Calculated properties

Formula; Symmetry; System; Method; Remark; Result; observed
C₆H₈Cl₆Cu₂N₄; #2; -; HSE06+D3(BJ); not the ground state; highest spin moment of any atom 0.637 μB; -
hexagonal CsNiF3; P63/mmc; spins ferromagnetic; DFT (PBEsol); -; highest spin moment of any atom 1.642 μB; CsNiF3 (P63/mmc): ordered moment = 2.26 μB (for Ni, neutron diffraction)
Ti₂Cr₂CN₃; #35; +1.5% [001] uniaxial strain; HSE06 hybrid DFT; -; highest spin moment of any atom 2.694 μB; -
CoCrH6; R-3; -; HSE03; -; "highest spin moment of any atom 3.098 μB; median of the optical transition energies 3.540 eV"; -
Na₂CuF₄; #14; biaxial ε_∥ = +2.4%, (010) plane; rSCAN; -; highest spin moment of any atom 0.758 μB; -
Lu₃FeO₆; #36; -; LAK; -; highest spin moment of any atom 3.974 μB; -
MnBiO₄; #141; ↑↑↓↓ spin order; LDA+U; -; "highest spin moment of any atom 1.624 μB; relative total energy (ferromagnetic start = 0) 17.57 meV per Mn atom"; -
GdInS₂; #166; -; PBEsol+U+SOC; -; "highest spin moment of any atom 6.831 μB; maximum absolute local orbital moment 0.007 μB"; -
Co4Zn; I4/m; spins parallel; PBEsol+SOC; -; "highest spin moment of any atom 1.499 μB; maximum absolute local orbital moment 0.074 μB"; -
CoC4N2H4Cl2; Cmmm; -; SOGGA11; -; highest spin moment of any atom 0.909 μB; -
double perovskite barium manganese tungstate; -; -; HSE06 hybrid DFT; not the ground state; highest spin moment of any atom 4.196 μB; ordered moment = 4.5 μB (for Mn, give or take 0.1, at 2 K, by neutron diffraction, on a powder)
Mg₂FeTaN₄; #10; -; DFT (PBEsol); "not the ground state; doubtful"; highest spin moment of any atom 0.939 μB; -